HISS predicts that trigonal Mg2Ga2S5 (P-3m1) has a computed electronic band gap at the HISS level of 2.91 eV and a computed smallest vertical gap relative to the band gap Eg, both from HISS of 0.00 eV.
Boltzmann equation in r2SCAN+rVV10 predicts that trigonal Er2SiBr2 (P-3m1) has a proportion of κL due to wave-like phonon tunnelling at room temperature (Boltzmann equation, r2SCAN) of 0.62 % and an average phonon linewidth-to-frequency ratio at room temperature from the Boltzmann transport equation with r2SCAN of 0.66 %.
hybrid DFT (HSE06) gives beta-trimagnesium diarsenide (P-3m1) a computed VBM–CBM gap of 1.52 eV. Measurements on Mg3As2 (cubic, Ia-3) find a band gap of 2.6 eV.
hybrid DFT (HSE06) predicts that double perovskite NiMnIn2O6 (remark: without scattering by spins) has a phonon thermal conductivity along a at room temperature from the BTE with HSE06 force constants of 2.93 W/(m·K), a b-axis lattice thermal conductivity at room temperature (HSE06, phonon BTE) of 3.36 W/(m·K), a κL,c (300 K, BTE, HSE06) of 2.79 W/(m·K), a mean phonon thermal conductivity κph at room temperature for isotopically pure material (Boltzmann transport, HSE06) of 2.96 W/(m·K) and a BTE-calculated κ_latt in the direction of easiest heat flow at room temperature (DFT-HSE06) of 3.36 W/(m·K).
DFT (r2SCAN) gives triclinic Na2HfSi2O7 (P-1) a maximum directional lattice thermal conductivity at room temperature from the Boltzmann transport equation with r2SCAN of 2.26 W/(m·K).
hybrid DFT (HSE06) gives tetragonal Al2GeTe (I-42d) a computed direct band gap of 1.61 eV.
rev-vdW-DF2 gives hexagonal BiPd2Te2 (P6_3/mmc) a formation energy of -0.32 eV per atom.
r2SCAN+rVV10 predicts that the (102) surface of tetragonal In4AsP3 (I-42m) has an ionization potential of 5.33 eV.
hybrid DFT (HSE06) gives wurtsalt ZnZrN2 (P3m1) a computed direct band gap of 3.94 eV and a computed electronic band gap Eg with SOC included of 3.19 eV.
r2SCANh gives orthorhombic Tb2TiO5 an electronic dielectric constant of 3.98, a minimum optical phonon frequency at q = 0 of 75 cm-1 and a highest Γ-point phonon frequency including LO–TO splitting of 898 cm-1.
DFT (r2SCAN) gives hexagonal GdZrB4 (P6/mmm) a computed VBM–CBM gap of 0.00 eV.
Boltzmann equation in r2SCAN+rVV10 gives tetragonal SrAgTeF (P4/nmm) a proportion of κL due to wave-like phonon tunnelling at room temperature (Boltzmann equation, r2SCAN) of 14.26 %, a r2SCAN Boltzmann-transport lattice thermal conductivity anisotropy (highest/lowest direction) at room temperature of 1.44, a lowest directional κL at room temperature (r2SCAN, phonon BTE) of 0.73 W/(m·K), an average phonon linewidth-to-frequency ratio at room temperature from the Boltzmann transport equation with r2SCAN of 7.94 % and an average lattice thermal conductivity at room temperature (r2SCAN+rVV10) of 0.948 W/(m·K).
Boltzmann equation in PET-MAD, on a structure that the potential relaxed and DFT didn't gives Cu2ZnSnSe4 (Pmn21) (temperature: 300) a relative coherence contribution to the lattice thermal conductivity at room temperature (BTE, machine-learned potential) of 3.00 %, a proportion of heat-carrying phonon scattering due to 4-phonon interactions at room temperature (Peierls-Boltzmann equation, machine-learning force field) of 13.0 %, a mean free path above which phonons carry half of the heat at room temperature (Boltzmann transport, machine-learned potential) of 117.1 nm, a κL along a at room temperature (MLIP, BTE) of 4.71 W/(m·K), a lattice thermal conductivity along the b axis at room temperature from the Boltzmann transport equation with a machine-learning potential of 4.34 W/(m·K) and a κL,c(300 K) from MLIP + phonon BTE of 4.84 W/(m·K). Experiment gives Cu2ZnSnSe4 (I-4) a thermal conductivity of 3.75 W/(m K) (at slightly above 300 K, on a pressed powder) and a thermal conductivity of 3.2 W/(m K).
DFT (r2SCAN) predicts that the (11-23) surface of Cd3InAlO6 (R3m) (remark: may be polar) has a γ_surf of 0.96 J m⁻².
DFT (r2SCAN) predicts that orthorhombic lanthanum dititanate (Cmc2_1) has a formation energy of -3.63 eV per atom.
r2SCAN+rVV10 predicts that monoclinic SrBi4S7 (Cm) has a net spin moment of 0.00 μB per atom.
hybrid DFT (HSE06) gives triclinic AgZn3GaS5 (P1) a volume per atom of 20.7 A^3/atom.
DFT (r2SCAN) predicts that the (110) surface of orthorhombic Ti4N (Cmmm) has an E_vac − EF of 3.88 eV.
DFT (r2SCAN) gives the (101) surface of tetragonal Ba3Nb2S7 (I4/mmm) an E_vac − EF of 4.14 eV.
DFT (r2SCAN) gives orthorhombic Nd11Ru4In9 (Cmmm) (remark: 4f moments left out) a net spin moment of 0.00 μB per atom.
DFT (r2SCAN) predicts that the (010) surface of monoclinic CaLa2TiO6 (P2_1/c) has a γ_surf of 0.98 J m⁻².
DFT (r2SCAN) gives lanthanum orthoferrite (LaFeO3) a phonon mean free path at which the normalized cumulative κL reaches 0.5 (BTE with r2SCAN, T = 300 K) of 51.2 nm and a r2SCAN BTE 4ph share of heat-carrying phonon scattering at room temperature of 6.7 %.
r2SCAN+rVV10 gives tetragonal MgZnSn2Sb4 (I-4) a theoretical density of 5.17 g cm⁻³, a signed distance to the hull of all other phases (positive above) of 21 meV atom⁻¹ and a cohesive energy per atom of 2.83 eV per atom.
DFT (r2SCAN) gives orthorhombic MnPd2 (Pnma) a net spin moment of 0.00 μB per atom.